- Al2 Au1 Co2 Ir1 Mn2 (Imma): SCAN+rVV10 density of states within about 0.4 eV of the Fermi energy 0.327 states/eV per atom, DOS spin polarization near E$_{F}$ 47.35 %, highest spin magnetic moment among all atomic sites 3.578 μ_B
- Al1 Pt2 (Pmma), ε$_{biax}$ = -2% in the (100) plane: GGA-PBEsol density of states within about 0.4 eV of the Fermi energy 0.239 states/eV per atom, elastic strain energy 14.93 meV atom⁻¹, mean in-plane stress σ$_{∥}$ (positive = tensile) -8.344 GPa
- As2 B7 In1 P6 (P3m1), ε$_{biax}$ = -1.6% in the (0001) plane: rMS-RPBEl density of states within about 0.4 eV of the Fermi energy 0.101 states/eV per atom
- Cu3 W1 (Pmmn), constrained to the TiCu$_{3}$ lattice: GGA-PBEsol density of states within about 0.4 eV of the Fermi energy 0.757 states/eV per atom
- Au9AgIn2 (P4/mmm): r²SCAN density of states within about 0.4 eV of the Fermi energy 0.305 states/eV per atom
- Mn1 Sb2 Yb1 (P4/nmm), moments aligned in the same direction: GGA-PBEsol (remark: 4f moments left out) density of states within about 0.4 eV of the Fermi energy 0.678 states/eV per atom, DOS spin polarization near E$_{F}$ -11.16 %, highest spin magnetic moment among all atomic sites 3.245 μ_B; vs lab value: Mn1 Sb2 Yb1 (orthorhombic Pnma): ordered moment 3.17 μB (single crystal, for Mn, single-crystal neutron diffraction)
- Pd2 Si2 U1 (I4/mmm), ε$_{biax}$ = +3.6% in the (001) plane: LDA+SOC density of states within about 0.4 eV of the Fermi energy 1.403 states/eV per atom, highest spin magnetic moment among all atomic sites 1.449 μ_B, maximum on-site orbital magnetic moment (absolute value) 2.650 μ_B; vs lab value: unstrained Pd2 Si2 U1 (ThCr2Si2 type, I4/mmm): ordered moment 2 μB (for U)
- Ag1 Pt1 Sr6 (R$\bar{3}$): GGA-PBEsol density of states within about 0.4 eV of the Fermi energy 0.751 states/eV per atom
- Co3 V1 (P6$_{3}$/mmc), ε$_{biax}$ = +3% in the (0001) plane: GGA-PBEsol density of states within about 0.4 eV of the Fermi energy 1.112 states/eV per atom, elastic strain energy 33.02 meV atom⁻¹, mean in-plane stress σ$_{∥}$ (positive = tensile) 15.79 GPa
- S3 Se1 Sn1 V1 (Ima2), (001) biaxial strain, ε$_{∥}$ = +2%, ε$_{⊥}$ = 0: GGA-PBEsol density of states within about 0.4 eV of the Fermi energy 0.523 states/eV per atom, DOS spin polarization near E$_{F}$ 25.39 %, highest spin magnetic moment among all atomic sites 0.743 μ_B, elastic strain energy 3.835 meV atom⁻¹, mean in-plane stress σ$_{∥}$ (positive = tensile) 1.349 GPa
- Fe1 Ga1 Hf4 (P4/mcc): GGA-PBEsol density of states within about 0.4 eV of the Fermi energy 1.151 states/eV per atom
- In9 Mn3 Y1 (C2/m): r²SCAN density of states within about 0.4 eV of the Fermi energy 0.512 states/eV per atom, DOS spin polarization near E$_{F}$ -27.20 %, highest spin magnetic moment among all atomic sites 3.939 μ_B
- Al3 As1 P2 (C2/m), Immm atomic arrangement: rVV10 density of states within about 0.4 eV of the Fermi energy 0.335 states/eV per atom
- Fe2 S3 (P$\bar{3}$1c): GGA-PBEsol density of states within about 0.4 eV of the Fermi energy 0.935 states/eV per atom, DOS spin polarization near E$_{F}$ -30.15 %, highest spin magnetic moment among all atomic sites 0.810 μ_B, energy per atom referenced to the C2/m structure -139.8 meV atom⁻¹
- Pb6 Se5 (C2/m): r²SCAN density of states within about 0.4 eV of the Fermi energy 0.173 states/eV per atom
- AuSn2 (Pbca): BEEF-vdW density of states within about 0.4 eV of the Fermi energy 0.382 states/eV per atom
- Cr2PtCu (P4/mmm): HSE12 density of states within about 0.4 eV of the Fermi energy 0.493 states/eV per atom, highest spin magnetic moment among all atomic sites 3.865 μ_B
- Ag7 Au1 Ca2 P4 (Pm), ε$_{biax}$ = +2.4% in the (001) plane: LDA density of states within about 0.4 eV of the Fermi energy 0.188 states/eV per atom
- Cd7 Ru3 (Im$\bar{3}$m): GGA-PBEsol density of states within about 0.4 eV of the Fermi energy 0.686 states/eV per atom
- Ag1 Ba1 Bi1 Pd1 Sb1 (Pma2), at 6 gigapascals: SCAN+rVV10 density of states within about 0.4 eV of the Fermi energy 0.352 states/eV per atom
- Ga4 S1 Se1 Te6 Tl4 (Pm): BEEF-vdW density of states within about 0.4 eV of the Fermi energy 0.325 states/eV per atom
- VSn2Pt2Te10 (P-3m1): r2SCAN+D3(BJ) density of states within about 0.4 eV of the Fermi energy 0.524 states/eV per atom, DOS spin polarization near E$_{F}$ 27.48 %, highest spin magnetic moment among all atomic sites 2.054 μ_B
- Ti8Co4SnSb3 (Cm): HSE density of states within about 0.4 eV of the Fermi energy 0.496 states/eV per atom
- Zr8Co6PdPt (P2/m): r²SCAN density of states within about 0.4 eV of the Fermi energy 0.768 states/eV per atom, DOS spin polarization near E$_{F}$ 18.98 %, G$_{H}$ 52.00 GPa, E$_{VRH}$ 138.8 GPa, highest spin magnetic moment among all atomic sites 1.613 μ_B, polycrystalline Poisson's ratio ν (Hill average) 0.334
- Re1 S1 Te1 (Cm): LDA density of states within about 0.4 eV of the Fermi energy 0.348 states/eV per atom
- C2 Ge1 Nb1 (P3m1), constrained to the NbSiC$_{2}$ lattice: vdW-DF-cx density of states within about 0.4 eV of the Fermi energy 0.333 states/eV per atom
- Se8 Sn3 V1 (P$\bar{3}$m1): rev-vdW-DF2 density of states within about 0.4 eV of the Fermi energy 0.585 states/eV per atom, DOS spin polarization near E$_{F}$ 27.54 %, highest spin magnetic moment among all atomic sites 1.040 μ_B
- Al5 Nb1 Ni1 Ru5 (I$\bar{4}$m2): optB86b-vdW density of states within about 0.4 eV of the Fermi energy 0.479 states/eV per atom
- Cu2SiSe3 (Cm), Cm order with 50% unlike pairs: WC density of states within about 0.4 eV of the Fermi energy 0.288 states/eV per atom
- Cr1 Pd5 Te1 (P4/mmm): r²SCAN density of states within about 0.4 eV of the Fermi energy 0.704 states/eV per atom, highest spin magnetic moment among all atomic sites 3.711 μ_B
- Se6 Sn3 Te2 Zr1 (P3m1): HSE density of states within about 0.4 eV of the Fermi energy 0.122 states/eV per atom
- Co4 Ni4 Pd4 Pt1 (I4/m): GGA-PBEsol density of states within about 0.4 eV of the Fermi energy 1.214 states/eV per atom, DOS spin polarization near E$_{F}$ -63.98 %, highest spin magnetic moment among all atomic sites 1.872 μ_B